| Crystal | Symmetry | System | Theory | Remark | Result | experimental value |
|---|---|---|---|---|---|---|
| Co2Te3 | P6_3/mcm | - | r2SCAN+rVV10 | - | cell volume per atom 20.5 Å³ per atom | - |
| Li5Hf3Ti4Te14 | P-3m1 | - | r²SCAN | the magnetic order is undecided | largest atom-resolved magnetic moment 0.97 Bohr magnetons; spontaneous magnetization 0.07 T; magnitude of the spin polarization at the Fermi level 69 %; min(E_non-FM) − E_FM 0.0 meV per magnetic atom | - |
| SnSb2Se3S | Pnma | - | r2SCAN+rVV10 | - | cell volume per atom 25.6 Å³ per atom | - |
| BiTeS4 | P1 | - | r2SCAN+rVV10 | - | density 4.50 g/cc; E_hull (compound itself excluded from the hull) 52 meV/atom; cohesive energy E_c 3.03 eV/atom; electronic density of states at the Fermi level N(E_F) 0.02 per eV per atom | - |
| FeNbTe2 | Pmna | - | r²SCAN | - | cell volume per atom 24.7 Å³ per atom | volume 22.38 Å³/atom (diffraction) |
| Ni5Pt7 | P4/mmm | double counting: fixed, bands: r2scan, kelvin: 600 | r2SCAN+DMFT at 600 K with a fixed double counting, paramagnetic | - | DMFT spectral gap in the paramagnetic state 0.0 eV | - |
| La3Cu2InO9 | P-3c1 | - | r2SCAN+U | - | net spin moment 0.00 μB/atom | - |
| GeS3 | C2 | - | r2SCAN+rVV10 | - | theoretical direct gap E_g^dir 2.34 eV | - |
| ScPS4 (scandium thiophosphate) | Cmc2_1 | - | r²SCAN | - | density 2.30 g/cc; E_hull (compound itself excluded from the hull) 12 meV/atom; cohesive energy E_c 4.26 eV/atom | - |
| Sb2O5 (antimony(V) oxide) | C2/c | spin-unpolarized | r2SCAN+rVV10 | - | cell volume per atom 11.4 Å³ per atom | Sb2O5 (C2/c): volume 11.37 Å³/atom (diffraction) |
| GaSbS3 | Pnma | - | HSE06 | - | theoretical bandgap 2.06 eV | - |
| Cu2RuO6 | Pbcn | - | r²SCAN | - | formation enthalpy -0.67 eV/atom | - |
| K2NaTiF6 | Immm | - | r2SCAN+U | the magnetic order is undecided | largest atom-resolved magnetic moment 0.72 Bohr magnetons; spontaneous magnetization 0.08 T; min(E_non-FM) − E_FM 0.0 meV per magnetic atom | - |
| BaWCu2 | P-3 | - | r²SCAN | - | net spin moment 0.00 μB/atom | - |
| Mn3B2 (010) surface | Cmmm | - | r²SCAN | - | surface energy γ 1.81 J/m2 | - |
| NiInO3 | R3 | - | r2SCAN+U | - | formation enthalpy -1.33 eV/atom | - |
| Li2CoO2 | P-3m1 | - | r2SCAN+U | - | B_0 125 GPa | - |
| MgTaN2 | I4_1/amd | - | r²SCAN | - | cell volume per atom 10.2 Å³ per atom | - |
| PtO2(NO2)(NO3) | P2_1/c | - | r2SCAN+rVV10 | - | formation enthalpy -0.30 eV/atom | - |
| Ti3Mn2Si3 | P63/mcm | - | r²SCAN | - | largest atom-resolved magnetic moment 2.22 Bohr magnetons; spontaneous magnetization 0.36 T; magnitude of the spin polarization at the Fermi level 13 %; min(E_non-FM) − E_FM 7 meV per magnetic atom | - |
| Rh2NbGa | I4/mmm | - | GGA-PBEsol | - | density 10.56 g/cc; E_hull (compound itself excluded from the hull) -16 meV/atom; electronic density of states at the Fermi level N(E_F) 0.40 per eV per atom | - |
| ZnWS4 | I-4 | - | r2SCAN+rVV10 | - | first-step O2 uptake by mass 12.7 % | - |
| MnCo2CuInSi | P3m1 | - | r²SCAN | the magnetic order is undecided | net spin moment 0.84 μB/atom | - |
| Zr4TaNbN6 | R3m | - | r²SCAN | - | formation enthalpy -1.69 eV/atom | - |
| BaPd4Sn12 | Im-3 | - | r²SCAN | - | B_0 73 GPa | - |
| Y2Fe3Ru | R-3m | double counting: fixed, bands: r2scan, kelvin: 600 | r2SCAN+DMFT at 600 K with a fixed double counting, paramagnetic | - | DMFT spectral gap in the paramagnetic state 0.0 eV; max. long-lived local moment m_z (DMFT, PM phase) 1.50 Bohr magnetons; largest DMFT instantaneous local moment m_inst along the spin quantisation axis 2.23 Bohr magnetons | - |
| Ti5Si (0001) surface | R32 | - | r²SCAN | - | surface energy γ 2.19 J/m2 | - |
| Mg2FeV4O2(PO4)4(OH)2 | P-1 | - | r2SCAN+U | - | density 3.53 g/cc; E_hull (compound itself excluded from the hull) 5 meV/atom | - |
| V2FeIr | P-4m2 | - | r²SCAN | - | formation enthalpy -0.39 eV/atom | - |
| NaOsO3 | Pnma | - | r²SCAN | - | formation enthalpy -1.44 eV/atom | - |
| Li2CoFeAlS5 | P1 | - | r²SCAN | - | shear elastic modulus 22 GPa; elastic modulus 59 GPa | - |
| HfTaMoSe6 | P3 | - | r2SCAN+rVV10 | - | formation enthalpy -1.00 eV/atom | - |